Q: What does SevenNet-0 (machine-learned potential) give for lithium niobate-type magnesium titanate?
A: The atomic volume is 10.6 Å^3/atom.
In experiments on MgTiO3 (R-3), the volume is 10.26 Å³/atom (diffraction).